Crystal, Symmetry, Case, Functional, Remark, Result, expt.
CrCo5Ga4, P4/mmm, "(110) surface, 8.0 Å film", r2SCAN, -, density of states within about 0.2 eV of the Fermi level 0.507 states/eV per atom; spin polarisation near the Fermi level 8.52 %; largest spin moment on one atom 2.453 μB, -
AgPbI3, Cmc21, "sheet, 1 layer", HSE06+D3(BJ), -, calculated band gap 3.33 eV, -
Sn2Ag2Ba, No. 69, -, PBEsol, -, volume 26.0 Å³ per atom, Sn2Ag2Ba (I4/mmm): volume = 26.26 Å³/atom (diffraction)
RhSrO6At, No. 149, -, PET-MAD-S 1.6 (machine-learned potential), -, lowest optical phonon at the zone centre (negative if imaginary) 101.6 cm⁻¹, -
ZnV2N, No. 166, "neutral vanadium on the zinc site, supercell of 28 atoms", LDA (VWN), -, density of states within about 0.4 eV of the Fermi level 0.638 states/eV per atom, -
Ti2Co3Ni4Al5, P4mm, -, PBEsol+SOC, -, density of states within about 0.4 eV of the Fermi level 0.707 states/eV per atom, -
WSc, No. 129, "(101) face, film thickness 11.8 Å", HSE06, doubtful: it includes the strain energy of another functional's geometry, surface energy 2.18 J/m², -
La8Ge5Bi, No. 82, "neutral vacancy on the lanthanum sublattice (V_La) (10-fold site), 28-atom cell, μi = μi(pure element)", SevenNet-0 (machine-learned potential), -, defect formation energy 1.69 eV, -
CdClI, -, "fluorine dopant on a chlorine site (F_Cl) in a sheet, on 1 of 12 sublattice sites", PBEsol, -, ionization potential 6.34 eV, -
EuI2, Pbca, "neutral I vacancy (3-fold site), 24-atom cell, I-rich", PET-OMat-S+D3(BJ) (machine-learned potential), -, defect formation energy 3.82 eV, -
Ga2Hf, No. 65, "neutral hafnium on the gallium site (Hf_Ga) (site 3 of 3), supercell of 36 atoms", r2SCAN, -, density of states within about 0.4 eV of the Fermi level 0.370 states/eV per atom, -
Sn2S3Te, -, "niobium dopant on a tin site (Nb_Sn) (next to 4 S and 2 Te) in a sheet, on 1 of 12 sublattice sites", N12, -, work function 5.16 eV, -
WV2, No. 164, "(10-10) face, film thickness 11.0 Å", HSE06, -, density of states within about 0.2 eV of the Fermi level 0.780 states/eV per atom, -
La5IrGa2, Pbam, "(100) surface, 15.8 Å film", HSE12s, doubtful: it includes the strain energy of another functional's geometry, surface energy 0.72 J/m², -
Al3InAs4, No. 156, "(11-20) face, film thickness 4.1 Å", LDA, -, ionization potential 5.65 eV, -
titanium trifluoride, No. 221, -, r2SCAN, -, density of states within about 0.4 eV of the Fermi level 0.550 states/eV per atom; spin polarisation near the Fermi level 99.90 %; largest spin moment on one atom 0.794 μB, -
InMnAgTe3, No. 1, -, r2SCAN+rVV10, -, largest spin moment on one atom 4.460 μB, -
CaCs2I4, No. 139, "(100) face, film thickness 6.0 Å", r2SCAN, -, surface energy 0.11 J/m², -
MgNi2Cu3, R-3m, "(0001) surface, 6.3 Å film", LDA, doubtful, density of states within about 0.2 eV of the Fermi level 0.603 states/eV per atom, -
LaRhCuZn, R3m, "(11-20) surface, 8.5 Å film", HSE06, -, work function 3.36 eV, -
Sc8Se6Te5S, No. 6, -, HSE03, -, calculated band gap 1.00 eV, -
Ti2Ge, No. 157, "zinc dopant on a germanium site (Zn_Ge) (site 1 of 2), on 1 of 9 sublattice sites", HSE06, -, density of states within about 0.4 eV of the Fermi level 0.501 states/eV per atom, -
6R-tantalum diselenide, -, "yttrium dopant on a tantalum site (Y_Ta) (site 1 of 2), on 1 of 8 sublattice sites", LDA, "doubtful: the cells may differ in a second way, such as a distortion that only some of them made, so their differences needn't come from the stated change", density of states within about 0.4 eV of the Fermi level 0.469 states/eV per atom, -
ScBaSi, No. 129, "(100) face, film thickness 9.5 Å", MGGAC, -, work function 2.95 eV, -
YLaSbO2, No. 107, "(100) face, film thickness 3.9 Å", HSE12, -, density of states within about 0.2 eV of the Fermi level 0.334 states/eV per atom, -
tungsten digermanide, No. 139, -, SCAN+rVV10, -, density of states within about 0.4 eV of the Fermi level 0.230 states/eV per atom, -
lanthanum zirconate, No. 227, "tin dopant on a zirconium site (Sn_Zr), on 1 of 8 sublattice sites", HSE06, -, substitution energy 5.62 eV, -
Cu2Au3, No. 139, -, EAM (force field), -, elastic constant C44 59.32 GPa; Poisson's ratio (Hill average) 0.406; longitudinal speed of sound in a polycrystal 3.888 km/s; transverse speed of sound in a polycrystal 1.547 km/s; elastic Debye temperature 213.6 K, -
ZrHfFr8Te8, No. 38, -, PET-MAD-S 1.6 (machine-learned potential), -, volume 53.1 Å³ per atom, -
Si3C4, No. 44, "nitrogen dopant on a carbon site (N_C) (site 6 of 8), 12.5% N doping", r2SCAN, -, density of states within about 0.4 eV of the Fermi level 0.045 states/eV per atom, -
GaIn6P3As4, No. 160, -, HSE06, -, calculated widest gap near the Fermi level 0.672 eV; calculated gap between filled and empty levels 0.672 eV, -
In2YKCl6, No. 146, "cadmium dopant on an indium site (Cd_In) (site 2 of 2), on 1 of 6 sublattice sites", BEEF-vdW, doubtful: it includes the strain energy of another functional's geometry, substitution energy 1.22 eV, -